Al4Au5PtCa2 (Cmmm) | r2SCAN | theoretical Eg: 0.00 eV
Al5As2Sb3 (I-4m2), -2% biaxial strain in the (001) plane | r2SCAN (remark: without LO-TO splitting) | top zone-centre optical mode: 373 cm-1
SnHgS2 (P4/mmm) | LDA (remark: doubtful: it includes the strain energy of another functional's geometry) | formation enthalpy: -0.33 eV atom⁻¹
Zr2SrBaO6 (P-6m2) | r2SCAN | formation enthalpy: -3.50 eV atom⁻¹
CdLiCsSe2 (I-4m2) | r2SCAN | theoretical Eg: 2.22 eV
SnGeSi6 (Cm) | HSE06 | cell volume per atom: 22.0 Å^3/atom
PbCdAs2 (P-4m2), on the lattice of CdSnAs2 | vdW-DF2 | theoretical Eg: 0.00 eV
Mn2Ta3 (R-3m) | HSE06 | theoretical Eg: 0.00 eV
Al5N2P3 (R3m) | GAM | theoretical minimum direct band gap: 0.429 eV
PtTiNb2S8 (P3m1), +2.4% biaxial strain in the (0001) plane | LDA | density of states within about 0.4 eV of the Fermi energy: 0.433 states/eV per atom | strain energy Es: 11.99 meV per atom | average in-plane normal stress (+ tensile, − compressive): 4.478 GPa
Cd2HgSe2Te (Cm) | Stillinger-Weber (force field) | cell volume per atom: 29.7 Å^3/atom
In5As3SO2 (Pmm2), -1.6% uniaxial strain along [100] | PBEsol (remark: without LO-TO splitting) | top zone-centre optical mode: 498 cm-1
Ga5P2As2Sb (R3m), on the lattice of In5P2As2Sb | GFN1-xTB (tight binding) (remark: without LO-TO splitting) | top zone-centre optical mode: 260 cm-1
Bi3Eu2 (Immm) | PET-OMat-S (machine-learned potential) | K0: 37 GPa
NS (P21/c), at 3 GPa | HSE06+BSE (remark: doubtful: a label or description may not fit the structure that was computed) | Eb (lowest direct exciton): 0.769 eV
TiMg2GeO6 (C2/m) | RPA@r²SCAN | formation enthalpy: -2.68 eV atom⁻¹
Al4Hg3ZnSr2 (Amm2) | HSE06 | formation enthalpy: -0.34 eV atom⁻¹
MgGeO3 (R32), on the lattice of MgSiO3 | GW (G0W0 from HSE06) | theoretical Eg: 7.51 eV; vs experimental value: unstrained MgGeO3 (Pbca): optical gap 5.68 eV (polycrystal, 295 K, diffuse reflectance)
InLuSi2O7 (C2) | r2SCAN | reciprocal of the direction-averaged inverse hole effective mass: 3.059 m_0
NbLa2KO6 (C2/m), -1.5% biaxial strain in the (010) plane | PET-OMat-S (machine-learned potential) | lowest zone-center optical phonon frequency (negative if imaginary): 92.12 cm-1
ZrTa3C4 (P-6m2) | TM | density of states within about 0.2 eV of the Fermi energy: 0.437 states/eV per atom
AlAgTi (Immm) | r2SCAN | cell volume per atom: 16.4 Å^3/atom
ScBS3 (C2/m) | r²SCAN+D3(BJ)-ATM+SOC | reciprocal of the direction-averaged inverse hole effective mass: 0.758 m_0
InGa2NSb2 (Imm2) | r2SCAN | lowest zone-center optical phonon frequency (negative if imaginary): 58.94 cm-1